First-principles data

Formula	Space group	Functional	Mean atomic volume [Å3/atom]	expt.
paramelaconite (Cu4O3)	-	revTPSS	11.9	volume 12.09 Å³/atom (diffraction)
Ca2Mg5Si8O22(OH)2	C2/m	revPBE+D3	11.1	volume 11.04 Å³/atom (diffraction)
hexagonal Ti3SiC2	P6_3/mmc, hexagonal	MS2	11.9	volume 11.96 Å³/atom (diffraction)
L12-ordered Fe3Pt	-	r2SCAN meta-GGA	13.2	volume 12.97 Å³/atom (diffraction)
CaZn2	Imma	PBE+D3	20.1	-
orthorhombic Tm2ZnS4	Pnma, orthorhombic	r2SCAN+rVV10	22.8	volume 23.21 Å³/atom (diffraction)
orthorhombic KFeO2	Pbca, orthorhombic	revPBE	16.7	volume 15.55 Å³/atom (diffraction)
Rb2Zn3(SeO3)4	P21/c	HSE06 hybrid DFT	18.4	volume 17.32 Å³/atom (293 K, diffraction)
rocksalt KBr	-	optB88-vdW	35.3	volume 35.69 Å³/atom (diffraction)
Ca4Al6WO16	I-43m	SCAN	15.1	volume 14.85 Å³/atom (diffraction)
L12 Zr3Al	-	PBE+D3	20.2	volume 21.18 Å³/atom (diffraction)
orthorhombic RbTiO(PO4)	Pna2_1, orthorhombic	DFT (PBE)	14.4	volume 13.91 Å³/atom (293 K, diffraction)
Ti2Ga	P63/mmc	rVV10	16.3	volume 16.15 Å³/atom (diffraction)
anatase TiO2	I41/amd	revTPSS	11.5	volume 11.17 Å³/atom (diffraction)
triclinic AgPd(IO3)3	P-1, triclinic	r2SCAN meta-GGA	15.8	volume 15.61 Å³/atom (173 K, diffraction)
orthorhombic Tl3PS4	Pnma, orthorhombic	r2SCAN0	27.9	volume 26.53 Å³/atom (diffraction)
hexagonal YCo3B2	P6/mmm, hexagonal	DFT-LDA	10.2	volume 11.01 Å³/atom (diffraction)
zincblende GaP	-	rVV10	21.1	volume 20.24 Å³/atom (diffraction)
cubic CuF	F-43m, cubic	DFT (PBE)	14.5	-
wurtzite CdS	P63mc	r2SCAN meta-GGA	25.4	volume 25.12 Å³/atom (diffraction)
monoclinic ZrO2	P2_1/c, monoclinic	HSE06+D3	11.4	volume 11.74 Å³/atom (diffraction)
GaBr3	P21/c	optB88-vdW	32.1	volume 32.76 Å³/atom (diffraction)
EuTiO3	Pm-3m	r2SCAN meta-GGA	11.9	volume 11.91 Å³/atom (diffraction)
BaMnO3	P63mc	HSE06+D3	13.2	BaMnO3 (P63/mmc): volume 13.54 Å³/atom (diffraction)